## franklinite (zinc ferrite)
HSE06 results
isotropic shear modulus: 79.1 GPa
isotropic Young's modulus: 208 GPa
isotropic Poisson's ratio: 0.314
elastic constant C11: 259 GPa
elastic constant C12: 150 GPa
elastic constant C13: 150 GPa
experiment: shear modulus 62.5 GPa (single crystal, Hill average of ultrasonic elastic constants of Watanabe et al.), C11 233.8 GPa (single crystal, 0 K, ultrasound velocity), C12 140.8 GPa (single crystal, ultrasonic)

## cubic strontium chloride
BEEF-vdW results
isotropic shear modulus: 12.2 GPa
isotropic Young's modulus: 32.5 GPa
isotropic Poisson's ratio: 0.327
elastic constant C11: 64.4 GPa
elastic constant C12: 14.9 GPa
elastic constant C13: 14.9 GPa
experiment: shear modulus 14.34 GPa (fluorite, 300 K, Hill average of single-crystal constants, pulse ultrasonic elastic constants), Poisson's ratio 0.327 (fluorite, 298 K, Hill average of single-crystal constants, Brillouin scattering elastic constants), C11 70.2 GPa, C12 16 GPa (fluorite, single crystal, 300 K, ultrasonic)